SeSn, two-dimensional crystal; HSE (remark: doubtful: the k-points may have missed a band edge, or a crossing of bands); theoretical band gap 1.17 eV
Hg3SeTe2 in P3m1, constrained to the Cd3SeTe2 lattice; B3PW91; theoretical band gap 0.00 eV
Au4LaNaO8 in I-4; PBE+D3; theoretical band gap 1.53 eV
Ag3Au2Zn3 in P4mm; DFT-LDA; theoretical band gap 0.00 eV
KF in Fm-3m; GGA-PBE; theoretical band gap 5.94 eV; vs measured: band gap = 10.7 eV (rocksalt)
ClPZr in P3m1, (0001) in-plane biaxial strain of -1.2%; GW (G0W0 from PBE); theoretical band gap 2.21 eV
Bi5Sb3Se12 in Pm; r2SCAN+rVV10; theoretical band gap 1.05 eV
Pb2CuMgO4 in P4/mmm; r²SCAN; theoretical band gap 0.00 eV
ordered CdS0.75Te0.25 in Cm; PBE0@PBE; theoretical band gap 1.94 eV
NbS4Sn, two-dimensional crystal, in-plane uniaxial ε = +0.75%, ⊥ shortest lattice translation; GGA-PBE; theoretical band gap 0.00 eV
zincblende MgTe; RPBE; theoretical band gap 2.51 eV; vs measured: band gap = 3.6 eV
quartz (O2Si) in P3221; GLLB-SC; theoretical band gap 9.67 eV; vs measured: band gap = 8.9 eV (α-quartz)